Q: What does GFN1-xTB (tight binding) give for BN (space group F-43m)?
A: The computed smallest direct gap is 9.876 eV.
In the lab, BN (hexagonal (layered), P63/mmc) shows a smallest direct gap of 6.42 eV (film, 300 K, photocurrent excitation spectroscopy).